Calculated properties

Formula & Space group & Case & Functional & Remark & Result & lab value \\
\hline
SnPbSe₂ & R3̄m & - & DFT (PBEsol) & - & calculated density 7.341 g/cm³; mean nearest-neighbor separation 2.997 angstrom; unit cell dimension a 4.260 angstrom; c-axis length 20.89 angstrom; mean Se-site bond distance (CN = 6) 3.014 angstrom & - \\
BiAg₂Li & Fm3̄m & - & PBE+D3(BJ) & - & volume 19.6 Å³/atom & - \\
Pb₃La & Pm3̄m & - & DFT (PBEsol) & - & E_f -0.51 eV atom⁻¹ & formation enthalpy = -229.3 kJ/mol (300 K, direct isoperibol calorimetry) \\
ordered Mg₀.₁₂₅Cd₀.₃₇₅Zn₀.₅O & P3m1 & biaxially strained by +1% in the (0001) plane & DFT (PBEsol) & - & computed bandgap 0.34 eV & - \\
diamond cubic Sn & - & - & DFT (PBE) & without LO-TO splitting & maximum zone-center phonon frequency (no LO-TO splitting) 180 1/cm & Sn (alpha (diamond cubic), Fd-3m): highest zone-centre phonon = 196.7 cm⁻¹ (film, 300 K, Raman mapping) \\
HgZn3S4 & Pm & +3% biaxial strain in the (010) plane & Stillinger-Weber (force field) & - & strain energy 11.13 meV/atom; mean in-plane normal stress in the tension-positive convention 2.653 GPa & - \\
ordered Ge₀.₂Si₀.₈C & I4̄m2 & +2.4% [110] uniaxial strain, lateral dimensions fixed & DFT (PBEsol) & - & applied uniaxial stress (σ > 0 for tension) 8.954 GPa & - \\
CSiO4 & C2221 & - & DFT (PBE) & - & calculated density 2.726 g/cm³; mean nearest-neighbor separation 1.434 angstrom; unit cell dimension a 6.338 angstrom; b 6.342 angstrom; c-axis length 6.310 angstrom; mean C-site bond distance (CN = 4) 1.392 angstrom & - \\
In₈NiAu & C222 & - & DFT (PBE) & - & E_f -0.09 eV atom⁻¹ & - \\
H₂CoO₂ & P3̄m1 & biaxially strained by +0.8% in the (0001) plane & optB88-vdW & - & net spin moment 0.60 Bohr magnetons per atom & - \\
AlCa₂Li & Fm3̄m & - & DFT (PBE) & - & volume 27.4 Å³/atom & - \\
SnGaCaH & P3m1 & - & DFT (PBE) & doubtful: the gap is so narrow that the bands may be inverted & orientationally averaged effective hole mass (harmonic average) 0.073 mₑ & - \\
3C-SiC & F4̄3m & - & DFT (PBEsol) & - & volume 10.5 Å³/atom & volume = 10.35 Å³/atom (diffraction) \\
Be3ZnS2Se2 & I4/mmm & - & PET-OMAD-S (machine-learned potential) & - & E_f -0.40 eV atom⁻¹ & - \\
Ni₄HCl & P2/m & - & DFT (PBE) & - & density of states within about 0.2 eV of the Fermi energy 1.200 states/eV per atom; spin polarization around the Fermi energy -55.01 %; maximum local spin moment 0.509 μ_B & - \\
Ga₅InP₅As & P3m1 & uniaxial strain ε = -1% along [0001] & DFT (PBE) & - & volume 22.1 Å³/atom & - \\